Compound	Space group	Method	Result	expt.
CaC2-type lutetium dicarbide	-	DFT-PBE	lattice parameter a 3.578 Å; c-axis lattice parameter 6.051 Å	a = 3.563, c = 5.964 Å (diffraction)
SrZrO3	Pnma	MS2	formation energy -3.39 eV per atom	formation enthalpy = -1767.3 kJ/mol (298 K)